compound  symmetry  case  functional  remark  volume [Å³/atom]  expt.
ordered W₀.₃₇₅Mo₀.₆₂₅N  P3̄m1, #164  -  PET-OMAD-S (machine-learned potential)  doubtful: the cells may differ in a second way, such as a distortion that only some of them made, so their differences needn't come from the stated change  9.9  -
NaVOH₃  P1̄, #2  -  PBE  not the ground state  11.0  -
monoclinic InSe  -  -  LDA  -  24.9  -
C₅Ge₂Si₅  Pmm2, #25  -  PET-MAD-S 1.6 (machine-learned potential)  -  12.2  -
In₂AlAsSb₂  Imm2, #44  -  PET-OMAD-S+D3(BJ) (machine-learned potential)  -  29.3  -
BaSrCrBiSe6  F-43m  -  PBE  -  29.1  -
AgMnInF₆  P321, #150  -  PBE+U  -  15.3  -
VSi₅C₆  P4̄m2, #115  at 10 GPa  PBEsol  -  10.1  -
RuCuAl₄  I422, #97  +1% [110] uniaxial strain  optB88-vdW  -  15.9  -
LiZnPS₄  I4̄, #82  at 0.5 GPa  PBE  -  21.6  LiZnPS4 (I-4) at ambient pressure: volume 20.96 Å³/atom (diffraction)
SnC  P3m1  -  r2SCAN+rVV10  -  16.0  -
LiInSeTe  I2₁2₁2₁, #24  -  AM05  -  29.9  -
zinc-blende AlP  F-43m  +0.75% biaxial strain in the (001) plane  RPBE  -  21.4  -
WC  Fm3̄m, #225  (110) plane strained biaxially by -0.5%  MACE-MPA-0 (machine-learned potential)  -  10.2  unstrained WC (P-6m2): volume 10.32 Å³/atom (diffraction)
Heusler TiNi₂Al  -  -  RPBE  -  13.2  -
PdNi₆AgIn₄  Pmm2, #25  (001) plane strained biaxially by +0.75%  PET-OMAD-S (machine-learned potential)  -  16.3  -
La₂ZnSnO₆  R3̄, #148  -  PBE  -  13.5  -
Ag₅In₄Sn  Cm, #8  -  PET-MAD-S 1.6 (machine-learned potential)  -  21.4  -
NiCo₃Si₈  Cmmm, #65  (010) plane strained biaxially by -0.8%  PBE  -  12.8  -
LiIn  Pm3̄m, #221  -  PET-OMat-S (machine-learned potential)  -  19.8  LiIn (Fd-3m): volume 19.53 Å³/atom (diffraction)
CaYAl8  Cmmm  -  PET-OMat-S (machine-learned potential)  -  20.7  -
Hf₂TiN₃  Immm, #71  (001) plane strained biaxially by +1.6%  PET-OMat-S (machine-learned potential)  -  11.3  -
Ca₂HfZrO₆  P4/mmm, #123  -  PBE  -  14.0  -
Ru₂NiAl₃  Pmmm, #47  -  LDA  -  12.5  -
IrCo₃GeSi₃  R3, #146  -  PBEsol  -  11.6  -
cubic LaAlO₃  -  +1.6% [111] uniaxial strain  SCAN  -  11.0  unstrained LaAlO3 (Pm-3m): volume 11.11 Å³/atom (diffraction)
TaReSe₄  P6̄m2, #187  -  PBE+D3(BJ)  -  20.3  -
Ni₂CuSn  Fm3̄m, #225  -  PBE  -  13.4  volume 13.05 Å³/atom (diffraction)
Heusler FeCo₂In  Fm3̄m, #225  -  MACE-MPA-0 (machine-learned potential)  -  13.4  volume 11.67 Å³/atom (diffraction)
SrPI  I4mm, #107  -  MACE-MPA-0 (machine-learned potential)  -  33.5  -
Fe₄CoPd  Pm, #6  -  EAM (force field)  doubtful: it relaxed to a cell whose proportions differ from the given one's by over 8%  12.0  -
Bi₂PS₃  P3̄m1, #164  at 1 GPa  PET-MAD-S 1.6 (machine-learned potential)  -  22.0  -